First-principles data

Q: What does DFT-PBEsol give for Pt₂ZnCu₅ (I4/mmm)?
A: The intrinsic resistivity at 300 K is 4 μΩ-cm.

Task: estimate the OFR2 result for NiAuBi₂ (P3̄m1) (remark: doubtful).
Answer: mean Fermi speed 6.254 10⁵ m/s

Q: What does DFT-PBEsol give for MgNa₂SiSe₄ (I4̄2m)?
A: The formation enthalpy is -0.9 eV atom⁻¹.

Q: What does GAM give for Hf₂CB (P4/nmm)?
A: The average DOS within approximately ±0.2 eV of the Fermi level is 0.333 states/eV per atom.

Q: What does PET-MAD-S 1.6 (machine-learned potential) give for ZrTa2N (P4/nmm)?
A: The cell volume per atom is 15 Å³ per atom.

Task: estimate the PET-OMat-S+D3(BJ) (machine-learned potential) result for SnF₄ (tin tetrafluoride) (I4̄3m).
Answer: cell volume per atom 15 Å³ per atom
Experimentally, SnF4 (I4/mmm) has a volume of 13.01 Å³/atom (diffraction).

Task: estimate the MS0 result for MgCO3 (P321) (+2% uniaxial strain along [0001]).
Answer: cell volume per atom 10 Å³ per atom
In the lab, unstrained MgCO3 (R-3c) shows a volume of 9.29 Å³/atom (diffraction).

Q: What does DFT-r2SCAN give for K₃Ag₃P₂ (R3̄m)?
A: The crystal density is 3.954 g cm⁻³, the average nearest-neighbour interatomic distance is 2.811 angstrom, the unit-cell parameter a is 5.930 angstrom, the cell length c is 20.80 angstrom and the average distance from the P site to its 3 nearest neighbors is 2.456 angstrom.

Q: What does DFT-HSE06 give for SrPb3S4 (Pm-3m)?
A: The calculated E_g is 0.8 eV.

Task: estimate the DFT-PBEsol result for MgHg₂TeSSe (P2₁).
Answer: CBM effective mass 0.05 m0

Task: estimate the PET-MAD-S 1.6 (machine-learned potential) result for NbAlN₂ (P3m1).
Answer: cell volume per atom 12 Å³ per atom

Q: What does HISS give for Ti2IrSi2 (Immm)?
A: The average DOS within approximately ±0.4 eV of the Fermi level is 0.514 states/eV per atom.

Q: What does PET-MAD-S 1.6+D3(BJ) (machine-learned potential) give for Sr4S3Se (Pm-3m)?
A: The wavenumber of the lowest-lying optical phonon at the Brillouin zone centre (negative if imaginary) is 78.44 cm⁻¹, the mean phonon thermal conductivity κ_ph at a temperature of 300 K is 11.68 W/mK and the isotropic average of the lattice thermal conductivity tensor at 300 K in the absence of isotopic disorder is 11.84 W/mK.

Q: What does r²SCAN+SOC give for AgSc₃As₂Se₂ (P4̄m2)?
A: The CBM effective mass is 1.43 m0.

Q: What does MACE-MPA-0 (machine-learned potential) give for Ta₂NbMn₃Co₃Ga₃ (Imm2)?
A: The v_t (polycrystal) is 2.878 km/s and the elastic Debye temperature θ_D is 403.6 K.

Task: estimate the DFT-PBEsol result for ScTaO₄ (scandium orthotantalate) (Pnc2).
Answer: formation enthalpy -3.2 eV atom⁻¹

Task: estimate the PET-OMat-S (machine-learned potential) result for CsN₃ (caesium azide) (R3̄m).
Answer: wavenumber of the lowest-lying optical phonon at the Brillouin zone centre (negative if imaginary) 85.89 cm⁻¹

Task: estimate the DFT-PBEsol result for MgZn₄S₃Te₂ (R3m) (remark: without LO-TO splitting).
Answer: ω_max(Γ) 334 cm⁻¹

Task: estimate the optB88-vdW result for RhCu₃ (Pmm2) (remark: doubtful).
Answer: mean Fermi speed 3.632 10⁵ m/s

Task: estimate the DFT-HSE06 result for Mg₂NiO₃ (Immm) (uniaxial strain ε = -1.5% along [100]).
Answer: unit-cell parameter a 2.923 angstrom, lattice parameter b 4.205 angstrom, cell length c 8.892 angstrom, crystal density 4.719 g cm⁻³, average nearest-neighbour interatomic distance 2.078 angstrom and minimum first-shell distance around Mg 2.072 angstrom

Q: What does DFT-PBEsol give for SnSi₇ (P4̄m2) ((001) biaxial strain, ε = -0.5%)?
A: The cell volume per atom is 21 Å³ per atom.

Q: What does DFT-HSE06 give for Zn₃Al (Imm2) (remark: without LO-TO splitting)?
A: The ω_max(Γ) is 275 cm⁻¹.

Task: estimate the BLYP result for Ca₂Al₃ (Immm).
Answer: cell volume per atom 25 Å³ per atom

Task: estimate the DFT-PBEsol result for Ga4C2SSe (I-4).
Answer: formation enthalpy -0.1 eV atom⁻¹